thoreaulite (SnTa2O6), under uniaxial strain of -2% in the [010] direction
functional: HSE
volume: 13 Å³ per atom
observed: unstrained SnTa2O6 (Cc): volume 12.85 Å³/atom (diffraction)

Al5FeCu4 (P4/mmm, #123)
functional: OFR2
density of states within about 0.2 eV of the Fermi level: 0.223 states/eV per atom

1T-hafnium(IV) selenide (P-3m1, #164)
functional: DFT-LDA
volume: 23 Å³ per atom

ReUB4 (Cmmm, #65)
functional: GGA-PBEsol
volume: 10 Å³ per atom